{"compound": "thortveitite-type indium disilicate", "method": "HSE06", "calculated direct gap Eg^dir [eV]": 4.79, "calculated E_gap with SO coupling [eV]": 4.72}
{"compound": "hexagonal Al9NiCa(11-20) slab", "space_group": "P63/mmc", "system": "nonmagnetic calculation", "method": "r2SCAN", "surface formation energy [J/m²]": 1.01}
{"compound": "Ruddlesden-Popper Fe2Sr3O6", "space_group": "I4/mmm", "method": "HSE06", "calculated direct gap Eg^dir [eV]": 3.60, "density ρ [g/cm³]": 5.16, "energy relative to the most stable decomposition products [meV/atom]": -14}
{"compound": "HfZrAs", "space_group": "Pnma", "method": "r2SCAN", "average volume per atom [Å³/atom]": 19.5}
{"compound": "hexagonal AlV2N(0001) slab", "space_group": "P63/mmc", "method": "r2SCAN", "Ead (intact H2O, r2SCAN) [eV]": -0.74}
{"compound": "thortveitite-type cadmium pyroarsenate(001) slab", "space_group": "C2/m", "method": "r2SCAN", "remark": "may be polar", "surface formation energy [J/m²]": 1.86}
{"compound": "monoclinic Ga2Cu2Te3S", "space_group": "C2", "method": "r2SCAN+rVV10", "density ρ [g/cm³]": 5.76, "energy relative to the most stable decomposition products [meV/atom]": 29, "crystal binding energy relative to isolated atoms [eV per atom]": 3.50}
{"compound": "rhombohedral Co13Fe4Nd2", "space_group": "R3m", "method": "r2SCAN", "shear modulus G [GPa]": 51, "Young's modulus E [GPa]": 136}
{"compound": "triclinic AlInCu2SeS3", "space_group": "P1", "method": "DD-r2SCANH with spin-orbit coupling", "calculated band gap Eg [eV]": 1.98}
{"compound": "orthorhombic Ti2CrLiN4", "space_group": "Imma", "method": "r2SCAN", "calculated band gap Eg [eV]": 0.00}
{"compound": "orthorhombic rubidium manganate", "space_group": "Pnma", "method": "HSE06", "calculated direct gap Eg^dir [eV]": 1.90}
{"compound": "tetragonal ZnAg16B15Se32(101) slab", "space_group": "I-4", "method": "r2SCAN", "surface formation energy [J/m²]": 0.31}
{"compound": "Pr3NbO4I6", "space_group": "P63/m", "system": "(10-10) surface", "method": "DD-RSH-CAM, as a correction to r2SCAN+rVV10", "remark": "4f levels left out", "ionisation energy (DD-RSH-CAM) [eV]": 7.10, "E_vac − E_CBM (DD-RSH-CAM) [eV]": 4.33}
{"compound": "orthorhombic Al5ZnHf2", "space_group": "Pbam", "method": "r2SCAN", "average volume per atom [Å³/atom]": 16.5}
{"compound": "monoclinic BiLa3S6", "space_group": "P21/m", "method": "r2SCAN", "formation enthalpy [eV per atom]": -1.99}
{"compound": "rhombohedral Al7Ta6", "space_group": "R-3m", "method": "r2SCAN", "average volume per atom [Å³/atom]": 16.1}
{"compound": "Ba3ZnB5O10(PO4)", "space_group": "Pmn21", "method": "HSE06", "calculated band gap Eg [eV]": 6.86}
{"compound": "hexagonal Bi2MnZr6", "space_group": "P-62m", "method": "r2SCAN", "B0 [GPa]": 99}
{"compound": "orthorhombic RuMg3Y(101) slab", "space_group": "Pnma", "system": "slab: large", "method": "BEEF-vdW, on RPBE's structures", "BEEF-vdW adsorption energy of OH [eV]": -2.10}
{"compound": "monoclinic GaCdAgTe3", "space_group": "Cm", "method": "r2SCAN", "density ρ [g/cm³]": 5.77, "energy relative to the most stable decomposition products [meV/atom]": 22, "crystal binding energy relative to isolated atoms [eV per atom]": 2.66}
{"compound": "orthorhombic calcium thioaluminate", "space_group": "Imma", "observed": "CaAl2S4 (Fddd): optical gap 4.83 eV (at 13 K, by optical absorption, on a single crystal)", "method": "r2SCAN", "calculated band gap Eg [eV]": 1.59}
{"compound": "orthorhombic Mo5Ta", "space_group": "Cmmm", "method": "r2SCAN", "B0 [GPa]": 263}
{"compound": "B-type lutetia", "observed": "Lu2O3 (Ia-3): density 9.41 g/cm³", "method": "r2SCAN", "density ρ [g/cm³]": 10.28, "energy relative to the most stable decomposition products [meV/atom]": 43, "crystal binding energy relative to isolated atoms [eV per atom]": 7.25}
{"compound": "AgPN2", "space_group": "I-42d", "system": "(101) surface", "method": "r2SCAN", "remark": "may be polar", "surface formation energy [J/m²]": 1.56}
{"compound": "rhombohedral ZnNdPO(0001) slab", "space_group": "R-3m", "method": "r2SCAN+rVV10", "remark": "4f levels left out", "electron affinity (semilocal DFT) [eV]": 3.28, "semilocal ionization energy [eV]": 4.74}
{"compound": "orthorhombic Zn2CaF6", "space_group": "Pnma", "system": "ion: Mn2+", "method": "a hybrid's calculation of manganese's light (HSE06 ΔSCF on r2SCAN+U's structure, scaled to measurement)", "emission energy Eem of Mn²⁺ [eV]": 2.132}
{"compound": "tetragonal Ga3Ru4Ta", "space_group": "I4/mmm", "method": "r2SCAN", "shear modulus G [GPa]": 119, "Young's modulus E [GPa]": 306}
{"compound": "tetragonal Ag2Y", "space_group": "I4/mmm", "method": "r2SCAN", "density ρ [g/cm³]": 7.94, "energy relative to the most stable decomposition products [meV/atom]": -33, "crystal binding energy relative to isolated atoms [eV per atom]": 3.60, "Fermi-level density of states [per eV per atom]": 0.38}
{"compound": "orthorhombic WY3O7", "space_group": "C2221", "method": "a search for surface states (r2SCAN)", "remark": "the crystal distorts in a learned potential", "calculated surface Eg with a semi-local functional [eV]": 0.09}
{"compound": "rhombohedral Nb7RuLi24O32", "space_group": "R3m", "method": "r2SCAN", "B0 [GPa]": 104}
{"compound": "CaRuPF", "space_group": "P4/nmm", "method": "r2SCAN", "average volume per atom [Å³/atom]": 15.8}
{"compound": "PKU-5 (Al4B6O15)", "method": "DD-RSH-CAM", "offset of the lowest direct gap above the band gap calculated with DD-RSH-CAM [eV]": 0.19}